DFT results

## Ru₅Mo (space group P6̄2m)
PBEsol results
volume per atom: 13.6 Å³/atom

## GaAl₄CuO₈ (space group R3m)
SevenNet-0 (machine-learned potential) results
volume per atom: 9.8 Å³/atom

## L11 PtCu (space group R-3m), at 9 GPa
PBEsol results
volume per atom: 12.9 Å³/atom

## PdSr₃As₄ (space group Immm), biaxial ε_∥ = -1.2%, (001) plane
HSE06 results
volume per atom: 26.9 Å³/atom

## GeSi3 (space group P3m1), -1.2% biaxial strain in the (0001) plane
WC results
volume per atom: 20.3 Å³/atom

## half-Heusler MgCuSb
PBEsol results
volume per atom: 19.5 Å³/atom
experimental value: volume 19.55 Å³/atom (diffraction)

## CuIr₂Ta (space group I4/mmm)
LDA results
volume per atom: 14.1 Å³/atom

## PbMg₂O₄ (space group Fd3̄m)
HSE06 results
volume per atom: 11.8 Å³/atom